Simulation summary

formula; symmetry; system; theory; result; measured
trigonal Cs2MoI3Br3; P-3m1; -; DFT (PBEsol); "density of states N(E) averaged over approximately E_F ± 0.4 eV 0.423 states/eV per atom; spin polarization near the Fermi level 90.08 %; highest spin moment of any atom 1.663 μB"; -
rhombohedral ordered Mo0.5W0.5Ir3Ge4; R3; at 16 GPa; DFT-LDA; density of states N(E) averaged over approximately E_F ± 0.4 eV 0.527 states/eV per atom; -
Sn4SSe6Te; P3m1; +4.5% uniaxial strain along [11-20], other dimensions held; HISS; density of states N(E) averaged over approximately E_F ± 0.4 eV 0.074 states/eV per atom; -
monoclinic Au2Ni2TeO6; C2/m; on the lattice of Ag2Ni2TeO6; hybrid DFT (HSE06); "density of states N(E) averaged over approximately E_F ± 0.4 eV 0.135 states/eV per atom; spin polarization near the Fermi level 28.99 %; highest spin moment of any atom 1.706 μB"; -
rhombohedral Au-Ga compound Au3Ga; R3; -; optB88-vdW; density of states N(E) averaged over approximately E_F ± 0.4 eV 0.234 states/eV per atom; -
Sc2Ni2Ge3; Cmcm; -1% biaxial strain in the (001) plane; DFT (PBEsol); "density of states N(E) averaged over approximately E_F ± 0.4 eV 0.454 states/eV per atom; ΔE vs. the undeformed cell 2.380 meV/atom; mean in-plane stress (negative in compression) -2.472 GPa"; -
hexagonal Fe3Se4 (iron selenide); P6_3/m; -; DFT (r2SCAN); "density of states N(E) averaged over approximately E_F ± 0.4 eV 0.766 states/eV per atom; spin polarization near the Fermi level -29.57 %; highest spin moment of any atom 2.358 μB"; Fe3Se4 (monoclinic Cr3S4 type, C2/m): ordered moment 2.89 μB (powder, for Fe, 4.2 K, neutron diffraction)
rhombohedral Mg2CdCu4O7 (magnesium cadmium copper oxide); R3m; -; SOGGA; density of states N(E) averaged over approximately E_F ± 0.4 eV 0.712 states/eV per atom; -
FeCo2Ni2Pt; Amm2; Amm2 order with 71% unlike pairs; DFT (PBEsol); "density of states N(E) averaged over approximately E_F ± 0.4 eV 1.044 states/eV per atom; spin polarization near the Fermi level -51.59 %; highest spin moment of any atom 2.703 μB; total energy with respect to the Cm-ordered phase 7.365 meV/atom"; -
orthorhombic BiSbTe; Pnma; on the lattice of BiAsTe; TPSS; density of states N(E) averaged over approximately E_F ± 0.4 eV 0.186 states/eV per atom; -
orthorhombic Nb2Ga3Si (niobium gallium silicide); Fddd; -; DFT (r2SCAN); density of states N(E) averaged over approximately E_F ± 0.4 eV 0.401 states/eV per atom; -
trigonal Ge8SiC7; P3m1; at 2 GPa; GFN1-xTB (tight binding); density of states N(E) averaged over approximately E_F ± 0.4 eV 0.245 states/eV per atom; -